According to r²SCAN+rVV10, Rb2AuBr (space group Fm-3m) has a V/N of 34 Å³/atom.
According to r²SCAN, K2SnF6 (space group Fm-3m) (no spin) has a V/N of 17 Å³/atom.
According to r²SCAN+U, Na2Ni3O6 (space group Cm) has a V/N of 10 Å³/atom.
Measurements on EuGa2 (Imma) find a volume of 22.55 Å³/atom (293 K, diffraction). According to PBE, EuGa2 (space group Imma) has a V/N of 22 Å³/atom.
According to r²SCAN+U+rVV10, LuMnFeO4 (space group R3m) has a V/N of 12 Å³/atom.
At the r²SCAN level, KLiMg2H6 (space group P-31m) shows a V/N of 14 Å³/atom.
According to r²SCAN+rVV10, SrCaLaI7 (space group C2/m) has a V/N of 67 Å³/atom.
In the lab, Be2B (Fm-3m) shows a volume of 8.49 Å³/atom (diffraction). According to PBE, antifluorite Be2B has a V/N of 8 Å³/atom.
According to PBEsol, NaRhSe2 (space group P-3m1) has a V/N of 20 Å³/atom.
When Cs2Cu2TiSe4 (P42/mcm) is measured, the volume is 27.08 Å³/atom (153 K, diffraction). At the r²SCAN+rVV10 level, Cs2Cu2TiSe4 (space group P42/mcm) shows a V/N of 27 Å³/atom.
At the PBE level, Zr5Pd2Au8Zn5 (space group I4/mmm) shows a V/N of 18 Å³/atom.
According to r²SCAN+rVV10, ZnGaSbTe (space group P3m1) has a V/N of 28 Å³/atom.
At the r²SCAN+U level, Y2MnRuO7 (space group Imma) shows a V/N of 12 Å³/atom.
As measured, BaSn (Cmcm) has a volume of 38.53 Å³/atom (diffraction). At the r²SCAN+rVV10 level, BaSn (space group Cmcm) shows a V/N of 39 Å³/atom.
Experimentally, YbNi2Sn (Fm-3m) has a volume of 16.04 Å³/atom (diffraction). According to r²SCAN, YbNi2Sn (space group Fm-3m) has a V/N of 16 Å³/atom.
When Ni3S2 (R32) is measured, the volume is 13.50 Å³/atom (diffraction). At the r²SCAN level, Ni3S2 (space group Cmcm) shows a V/N of 12 Å³/atom.
According to r²SCAN, NaAg3F4 (space group Pm-3m) has a V/N of 15 Å³/atom.
At the r²SCAN+rVV10 level, LiRh (space group P-6m2) shows a V/N of 13 Å³/atom.
At the r²SCAN+rVV10 level, BaCuInP2 (space group I-4m2) shows a V/N of 22 Å³/atom.
At the r²SCAN level, Tl3PS6 (space group C2) shows a V/N of 28 Å³/atom.
Experiment gives NaAl(AsO4)F (C2/c) a volume of 10.93 Å³/atom (diffraction). At the r²SCAN level, durangite (NaAl(AsO4)F) shows a V/N of 11 Å³/atom.
As measured, RuTe2 (Pa-3) has a volume of 21.75 Å³/atom (diffraction). According to PBE, RuTe2 (space group Pa-3) has a V/N of 23 Å³/atom.
At the r²SCAN level, CaSc2F8 (space group C2/m) shows a V/N of 11 Å³/atom.
According to PBE, Np3Zr3Ru4Hg2 (space group P4/mmm) has a V/N of 20 Å³/atom.